Calculated properties

Sc5Mn4Si6 (Immm)
functional: DFT (PBE)
volume: 16.1 Å³/atom

Zn5C2Te (P-62m), biaxially strained by -3% in the (0001) plane
functional: DFT (PBE)
remark: without LO-TO splitting
ω_max(Γ): 734 cm^-1

GaAl2As3 (P3m1), biaxially strained by +1.5% in the (0001) plane
functional: DFT (PBEsol)
frequency of the lowest Γ-point optical mode (negative values denote imaginary frequencies): 58.91 cm^-1

WMoTe4 (P-3m1), -0.8% biaxial strain in the (0001) plane
functional: rev-vdW-DF2
volume: 25.1 Å³/atom

AgNaO (P4/mmm)
functional: DFT (PBE)
ΔH_f: -0.74 eV atom⁻¹

TaSnPt2S8 (P2/m)
functional: vdW-DF-C09
volume: 19.5 Å³/atom

ordered GaTe0.25Se0.75 (P3m1)
functional: PET-OMat-S+D3(BJ) (machine-learned potential)
Hill shear modulus: 18.57 GPa
aggregate Young's modulus Y (VRH): 46.27 GPa
elastic stiffness coefficient c11: 84.60 GPa
elastic stiffness coefficient c12: 24.13 GPa
elastic stiffness coefficient c13: 11.34 GPa
elastic stiffness coefficient c33: 37.00 GPa

InSb (Pa-3)
functional: DFT (PBEsol)
remark: without LO-TO splitting
ω_max(Γ): 168 cm^-1
lab value: InSb (zincblende, F-43m): highest zone-centre phonon 179.6 cm⁻¹ (300 K, polarized micro-Raman)

rutile TiO2 (P42/mnm), +2% uniaxial strain along [001], other dimensions held
functional: hybrid DFT (HSE06)
calculated band gap: 3.26 eV
lab value: unstrained TiO2 (rutile, P42/mnm): band gap 3.1 eV

ZnO (F-43m)
functional: BLYP
ΔE (vs. P42/mnm phase): -11.26 meV per atom

Zr4Al2CN (P312)
functional: PET-OMat-S (machine-learned potential)
ΔH_f: -0.93 eV atom⁻¹

β-Ge3N4
functional: DFT (PBE)
mass density: 5.118 g/cm3
average nearest-neighbour interatomic distance: 1.852 Å
a-axis length: 8.122 Å
lattice parameter c: 3.111 Å
mean bond length between the Ge site and its 4 nearest neighbours: 1.855 Å
lab value: a = 8.038, c = 3.074 Å (β); Ge3N4 (rhombohedral, R-3): density 5.25 g/cm³ (pycnometry)

ordered In0.5Ga0.5S0.5Se0.5, 2D slab, strained +1.5% along both in-plane axes
functional: DFT (LDA)
remark: without LO-TO splitting
ω_max(Γ): 313 cm^-1

Zr3NiSi4 (Pm), at 7.5 GPa
functional: PET-OMat-S (machine-learned potential)
volume: 15.7 Å³/atom

trigonal Te, biaxially strained by +1% in the (0001) plane
functional: GW (G₀W₀@PBEsol)
calculated smallest direct gap: 0.544 eV
lab value: unstrained Te (trigonal, P3121): band gap 0.32 eV (quoted from earlier literature)

TiMo2Se6, 2D slab
functional: DFT (PBEsol)
work function φ: 5.17 eV

Cu2ZnGeSe4 (I-4), -0.75% biaxial strain in the (001) plane
functional: DFT (PBEsol)
a-axis length: 5.530 Å
lattice parameter c: 11.18 Å
mass density: 5.644 g/cm3
average nearest-neighbour interatomic distance: 2.388 Å
shortest Se–neighbor distance in the first coordination shell: 2.372 Å
first-shell Se bond distance (max.): 2.434 Å
lab value: unstrained Cu2ZnGeSe4 (tetragonal): density 5.52 g/cm³ (calculated from X-ray cell); unstrained Cu2ZnGeSe4 (I-4): a = 5.61 Å (X-ray diffraction)

NbGe2 (I4/mmm), at 3 GPa
functional: WC+SOC
D(E) averaged from about 0.2 eV below to about 0.2 eV above E_F: 0.308 states/eV per atom
mean carrier speed at the Fermi energy: 6.938 10⁵ m/s

In2AlPAs2 (Imm2)
functional: optB86b-vdW
CBM effective mass: 0.05 m_e

Ba2ZrTiO6 (P4/mmm), -1.5% biaxial strain in the (001) plane
functional: rigid-ion Morse (force field)
strain energy per atom: 6.809 meV per atom
average in-plane stress (σ_xx + σ_yy)/2 (tensile > 0): -5.420 GPa

YTaO4 (I-4m2), in the unit cell of ScTaO4
functional: DFT (r2SCAN)
remark: doubtful
CBM effective mass: 0.47 m_e

GaB4P5 (Cm), biaxially strained by +2.4% in the (001) plane
functional: DFT (PBEsol)
first-shell P bond distance (max.): 2.059 Å
out-of-plane strain normal to (001): -0.997 %

ordered GaTe0.25Se0.5S0.25 (P3m1)
functional: r2SCAN+D4
calculated smallest direct gap: 1.104 eV

InAlSb2 (P-4m2), +2.4% uniaxial strain along [001]
functional: DFT (PBE)
volume: 33.7 Å³/atom

LaYAl2O6 (I-42m), biaxially strained by -3.6% in the (001) plane
functional: DFT (PBEsol)
volume: 10.0 Å³/atom

MgZn2S3 (Imm2)
functional: DFT (PBEsol)
remark: without LO-TO splitting
ω_max(Γ): 361 cm^-1

CrNbO4 (Cmmm), [010] axis strained uniaxially by +0.75%
functional: hybrid DFT (HSE06)
magnetization M: 0.50 μB/atom

ScPb2TaO6 (Amm2)
functional: DFT (PBEsol)
hole effective mass m_h* harmonically averaged over directions: 0.570 m_e
Hill shear modulus: 53.35 GPa
aggregate Young's modulus Y (VRH): 139.5 GPa
Hill-averaged Poisson ratio: 0.308
polycrystalline P-wave velocity: 4.629 km s⁻¹

Sr2HfSnO6 (P4/mmm), at 4.5 GPa
functional: DFT (PBE)
a-axis length: 4.096 Å
lattice parameter c: 8.137 Å
mass density: 6.913 g/cm3
average nearest-neighbour interatomic distance: 2.206 Å
shortest Hf–neighbor distance in the first coordination shell: 2.042 Å
first-shell Hf bond distance (max.): 2.048 Å

Ti2TaMoAl12 (P4/mmm), strained +1.5% in shear between [110] and [001]
functional: PET-MAD-S 1.6 (machine-learned potential)
strain energy per atom: 1.094 meV per atom
shear component of the stress tensor: 1.529 GPa

BaSrHfSnO6 (Pmmm)
functional: DFT (r2SCAN)
first-shell O bond distance (max.): 2.067 Å

WRe (Cmmm), at 16 GPa
functional: DFT (LDA)
volume: 14.4 Å³/atom